{"formula": "CaBaTi2O6", "sg": "#38", "xc": "WC", "cell volume per atom [Å³ per atom]": 12.4}
{"formula": "Ba2ZnSeO6", "sg": "Fm-3m", "case": "+2.4% biaxial strain in the (001) plane", "xc": "PET-MAD-S 1.6+D3(BJ) (machine-learned potential)", "cell volume per atom [Å³ per atom]": 12.7}
{"formula": "Mg4BiSbAs2O12", "sg": "Amm2", "xc": "mBEEF", "cell volume per atom [Å³ per atom]": 13.2}
{"formula": "ScAgCr2O8", "sg": "#119", "case": "under an applied pressure of 2.5 GPa", "xc": "PBEsol", "cell volume per atom [Å³ per atom]": 11.9}
{"formula": "rock-salt HfN", "xc": "PET-OMAD-S (machine-learned potential)", "cell volume per atom [Å³ per atom]": 11.4, "experiment": "volume = 11.53 Å³/atom (diffraction)"}
{"formula": "Ta2Se", "sg": "P4/nmm", "case": "+0.8% uniaxial strain along [100]", "xc": "HSE06+D3(BJ)", "cell volume per atom [Å³ per atom]": 17.3, "experiment": "unstrained Ta2Se (P4/nmm): volume = 18.67 Å³/atom (diffraction)"}
{"formula": "CsRbH2Se2", "sg": "Pm", "xc": "r2SCAN+SOC", "cell volume per atom [Å³ per atom]": 32.1}
{"formula": "AgLiHgSiSe4", "sg": "I-4", "xc": "PBEsol+D3(BJ)", "cell volume per atom [Å³ per atom]": 23.8}
{"formula": "KClF6", "sg": "#148", "xc": "rMS-RPBEl", "remark": "doubtful", "cell volume per atom [Å³ per atom]": 18.1}
{"formula": "wurtzite BeS", "case": "biaxially strained by +1% in the (0001) plane", "xc": "PBEsol", "cell volume per atom [Å³ per atom]": 14.4}
{"formula": "In2Se2BrI", "sg": "#8", "xc": "r2SCAN+D3(BJ)", "cell volume per atom [Å³ per atom]": 33.1}
{"formula": "SnZnS2", "sg": "#166", "xc": "LDA", "cell volume per atom [Å³ per atom]": 19.1}
{"formula": "CsAlC2O6", "sg": "#148", "xc": "SevenNet-0 (machine-learned potential)", "cell volume per atom [Å³ per atom]": 13.8}
{"formula": "AlGaN2", "sg": "#115", "xc": "PET-MAD-S 1.6 (machine-learned potential)", "cell volume per atom [Å³ per atom]": 10.9}
{"formula": "Ga4NP3", "sg": "#156", "xc": "vdW-DF3-opt2", "cell volume per atom [Å³ per atom]": 18.2}
{"formula": "CsMgAgS2", "sg": "#67", "case": "biaxially strained by +3% in the (010) plane", "xc": "r2SCAN", "cell volume per atom [Å³ per atom]": 28.8}
{"formula": "Sr2MnSnO6", "sg": "#87", "case": "biaxially strained by -1.2% in the (001) plane", "xc": "HSE06", "cell volume per atom [Å³ per atom]": 11.8}
{"formula": "Pt2Pd3", "sg": "#139", "xc": "EAM (force field)", "cell volume per atom [Å³ per atom]": 14.7}
{"formula": "Cs2GeF2Cl4", "sg": "#139", "case": "under an applied pressure of 1 GPa", "xc": "r2SCAN+D3(BJ)", "cell volume per atom [Å³ per atom]": 25.8}
{"formula": "PtPdIn", "sg": "#12", "xc": "r2SCAN+SOC", "cell volume per atom [Å³ per atom]": 16.6}
{"formula": "BeGaAlSe4", "sg": "#82", "xc": "BEEF-vdW", "cell volume per atom [Å³ per atom]": 23.2}
{"formula": "MgAu2SnTe4", "sg": "#82", "xc": "r2SCAN", "remark": "doubtful: two programs disagree under PBEsol", "cell volume per atom [Å³ per atom]": 32.9}
{"formula": "PbCd2Se3", "sg": "#156", "xc": "PET-OMAD-S (machine-learned potential)", "cell volume per atom [Å³ per atom]": 31.2}
{"formula": "InGeGaTe3", "sg": "#107", "xc": "SCAN+rVV10", "cell volume per atom [Å³ per atom]": 27.3}
{"formula": "Cu2Zn3", "sg": "#166", "xc": "r2SCAN+D3(BJ)", "cell volume per atom [Å³ per atom]": 12.4}
{"formula": "VIr2Zn", "sg": "P4/mmm", "case": "at 8 GPa", "xc": "HSE06", "cell volume per atom [Å³ per atom]": 13.3}
{"formula": "Ru3RhSn8", "sg": "#89", "case": "biaxially strained by -1% in the (100) plane", "xc": "r2SCAN", "cell volume per atom [Å³ per atom]": 19.4}
{"formula": "AlB2-type CrB2", "xc": "LDA", "remark": "doubtful", "cell volume per atom [Å³ per atom]": 7.2, "experiment": "volume = 7.82 Å³/atom (diffraction)"}
{"formula": "CuZn2Ga", "sg": "Pmm2", "xc": "PET-OMAD-S (machine-learned potential)", "cell volume per atom [Å³ per atom]": 13.6}
{"formula": "NaYO2", "sg": "#194", "case": "uniaxially strained by +1% along [11-20]", "xc": "PBEsol", "cell volume per atom [Å³ per atom]": 13.9, "experiment": "unstrained NaYO2 (C2/c): volume = 13.62 Å³/atom (diffraction)"}
{"formula": "Sr2SnO4", "sg": "#64", "xc": "r2SCANh+SOC", "cell volume per atom [Å³ per atom]": 14.7}
{"formula": "Nb6Pt3CuNi2", "sg": "#12", "xc": "r2SCAN", "cell volume per atom [Å³ per atom]": 15.3}